First-principles data

| formula | space group | case | functional | remark | result | lab value |
|---|---|---|---|---|---|---|
| oxammite (C2H10N2O5) | - | at 2 GPa | r2SCAN+D3(BJ) | - | cell parameter a 7.862 angstrom; cell parameter along the b axis 10.31 angstrom; density ρ 1.686 g/cm³; nearest-neighbor distance averaged over all atoms 1.096 angstrom; shortest C–neighbor distance in the first coordination shell 1.254 angstrom; d_max from C to its first coordination shell 1.255 angstrom | C2H10N2O5 (P21212): a = 8.035, b = 10.309, c = 3.795 Å (diffraction, on the paper's own axes) |
| Co5Cu2Ag7 | P4/mmm, no. 123 | - | PBEsol | - | total magnetic moment per atom 0.62 μB/atom | - |
| C12H18Cd2Cl4N6Te2 | P-1, no. 2 | - | PBEsol+D3(BJ) | doubtful | hole effective mass mh* harmonically averaged over directions 1.568 m_0 | - |
| HfSe3 (hafnium triselenide) | P21/m, no. 11 | -1% uniaxial strain along [100] | HSE06+D3 | - | theoretical energy gap 0.94 eV | unstrained HfSe3 (ZrSe3 type, P21/m): optical gap 1.02 eV (diffuse reflectance spectroscopy) |
| Lu2IrCo | P4/mmm | - | PBEsol | - | R at 589 nm 48.52 %; 589 nm refractive index 2.359; Im(ñ) at 589 nm 2.655; 193 nm refractive index 1.748; Im(ñ) at 193 nm 2.417 | - |
| Nb8Au | I4/mmm, no. 139 | +2% biaxial strain in the (001) plane | HSE12s | - | volume 18.1 Å3/atom | - |
| Co2SiGe | Cm, no. 8 | +1.6% uniaxial strain along [001] | MACE-MPA-0 (machine-learned potential) | - | strain energy Es 2.267 meV per atom; tension-positive uniaxial stress 3.552 GPa | - |
| CdSiO3 (cadmium metasilicate) | R-3, no. 148 | - | PBEsol | - | compression modulus 187 GPa | - |
| α-cristobalite silicon dioxide | - | +3% shear strain between [001] and [110] | rSCAN | - | CBM effective mass 0.53 m_0 | SiO2 (amorphous): electron mass 0.5 m_e (film, tunnelling effective mass, thermally grown thin oxide, Fowler-Nordheim tunnelling) |
| RhPdIn2 | Pm-3m, no. 221 | - | MACE-MPA-0 (machine-learned potential) | - | compression modulus 123 GPa | - |
| Pt10CoNi | P2/m, no. 10 | - | PET-OMat-S (machine-learned potential) | not the ground state | lowest Γ-point phonon frequency excluding acoustic modes (imaginary reported as negative) -29.22 cm⁻¹ | - |
| NbAg4 | I4/m, no. 87 | - | r²SCAN | - | formation energy from the elements 0.34 eV/atom | - |